Comparing methods with experiment: volume

GdPt (Pnma). In the lab it is 22.25 Å³/atom (diffraction). Calculations give 22.61 Å³/atom with r²SCAN, 22.35 Å³/atom with optB86b-vdW, 22.75 Å³/atom with HSE, 21.85 Å³/atom with GGA-PBEsol and 21.23 Å³/atom with LDA.

C15 PrNi2. Experiment gives 16.01 Å³/atom (diffraction) and 16.10 Å³/atom (diffraction). Calculations give 16.21 Å³/atom with r²SCAN and 16.7 Å³/atom with GGA-PBE.

C12H14I2N2O8 (P-1). In the lab it is 11.61 Å³/atom (298 K, diffraction). Calculations give 10.77 Å³/atom with r²SCAN+rVV10.

CeZrF7 (P21). Measurements give 16.54 Å³/atom (diffraction). Calculations give 16.65 Å³/atom with r²SCAN+rVV10 and 17.13 Å³/atom with r²SCAN+U.

RbCd(NO2)3 (R3). Measurements give 14.11 Å³/atom (diffraction). Calculations give 14.02 Å³/atom with r²SCAN, 15.16 Å³/atom with GGA-PBE, 14.53 Å³/atom with HSE and 13.61 Å³/atom with r²SCAN+rVV10.

matteuccite (NaHSO4·H2O). Experiment gives 10.83 Å³/atom (diffraction). Calculations give 10.65 Å³/atom with r²SCAN, 11.43 Å³/atom with GGA-PBE, 9.905 Å³/atom with LDA, 10.45 Å³/atom with r²SCAN+D4 and 10.77 Å³/atom with GGA-PBEsol.

Cd4OF6 (P42/nmc). Experiment gives 13.82 Å³/atom (293 K, diffraction). Calculations give 13.87 Å³/atom with r²SCAN.

Ag3Sn2Si3P6 (I-43m). Measurements give 19.60 Å³/atom (diffraction). Calculations give 20.11 Å³/atom with r²SCANh, 20.13 Å³/atom with r²SCAN, 19.53 Å³/atom with HSEsol and 19.87 Å³/atom with r²SCAN+rVV10.

C14H18N4O2S2Si (C2). Experiment gives 10.72 Å³/atom (173 K, diffraction). Calculations give 10.22 Å³/atom with r²SCAN+rVV10.

kuksite (Pb3Zn3(TeO6)(PO4)2). Measurements give 13.74 Å³/atom (293 K, diffraction). Calculations give 13.81 Å³/atom with r²SCAN, 13.74 Å³/atom with r²SCANh, 13.59 Å³/atom with r²SCAN+rVV10 and 14 Å³/atom with HSE.

C13H10BrN5O8 (P1). Experiment gives 11.13 Å³/atom (173 K, diffraction). Calculations give 10.39 Å³/atom with r²SCAN+rVV10.

NaMoSbO5 (P21/c). In the lab it is 15.97 Å³/atom (diffraction). Calculations give 16.05 Å³/atom with r²SCAN.